First-principles data

DFT-PBEsol predicts that Cu6Hf2ZrAs6 (P-31m) has a ΔEf of -0.45 eV/atom. DFT-PBEsol gives a (1 0 0)-oriented surface of scandium ruthenium nickel silicide ScRuNiSi₂ (I-4m2, tetragonal) (11.5 Å film) a work function of 4.52 eV. Experiment gives PdSe2 (puckered pentagonal layered, Pbca) a work function of 4.88 eV (film, 20 layers, Kelvin probe force microscopy). r²SCAN+rVV10 predicts that the (11-20) 1T-PdSe₂ surface (P-3m1, trigonal) (9.4 Å film) has a work function of 5.04 eV. MACE-MPA-0 (machine-learned potential) gives Cs₂PbBrI₃ (Immm, orthorhombic) a cell volume per atom of 53.3 Å3/atom. BLYP gives Pb replacing In (6-fold site) in intermetallic Pt₂In₃ (P-3m1, trigonal) (1 in 18) an average DOS within approximately ±0.4 eV of the Fermi level of 0.288 states/eV per atom. DFT-PBEsol predicts that the (1 0 0) Si₂CGe surface (Fmm2, orthorhombic) (5.2 Å film) has a surface formation energy of 1.28 J m⁻². HISS gives Li replacing Cu in intermetallic Pt₂CuZn (P4/mmm, tetragonal) (1 in 8) an average DOS within approximately ±0.4 eV of the Fermi level of 0.253 states/eV per atom. HSE12 predicts that a neutral Sc vacancy defect (site 2 of 2) in lithium scandium bismuth oxide LiSc₂BiO₆ (R3, rhombohedral) (40-atom cell) has a computed largest Eg near the Fermi energy of 3.267 eV, a computed HOMO-LUMO gap of 3.267 eV, a net spin magnetisation per cell of 3 Bohr magnetons and a largest atomic spin magnetic moment of 0.729 Bohr magnetons. vdW-DF2 gives Pt6SnPb (P4/mmm) an average DOS within approximately ±0.4 eV of the Fermi level of 0.456 states/eV per atom and an alloy formation enthalpy from the Pm-3m parent compounds Pt₃Sn and Pt₃Pb of 0.808 meV per atom. DFT-HSE06 predicts that a (1 0 1)-oriented surface of lanthanum antimonide La₂Sb (P4/nmm, tetragonal) (16.4 Å film) has an average DOS within approximately ±0.2 eV of the Fermi level of 0.922 states/eV per atom. optB88-vdW predicts that a neutral Y vacancy defect in Y₃IrRhPtZn₃ (P3, trigonal) (27-atom cell) has an average DOS within approximately ±0.4 eV of the Fermi level of 0.472 states/eV per atom. HLE17 gives vanadium replacing Sc in wolframite-type ScTaO₄ (1 in 4) a computed largest Eg near the Fermi energy of 1.526 eV and a computed HOMO-LUMO gap of 1.526 eV. DFT-HSE06 predicts that a neutral Ni antisite on the Co site in intermetallic ZrCoNiZn (F-43m, cubic) (32-atom cell) (remark: doubtful) has a largest atomic spin magnetic moment of 1.578 Bohr magnetons. SevenNet-0 (machine-learned potential) predicts that the sodium calcium cobalt hydride NaCaCoH₆ (F-43m, cubic) has a ΔEf of -0.35 eV/atom. r²SCAN+D3(BJ)-ATM predicts that Hg replacing Cd in magnesium cadmium sulfide Mg₃CdS₄ (P-43m, cubic) (1 in 8) has a substitutional energy of 1.19 eV. DFT (LDA) gives Sr substituting for In in InTe (Fm-3m) (1 in 16) an average DOS within approximately ±0.4 eV of the Fermi level of 0.437 states/eV per atom.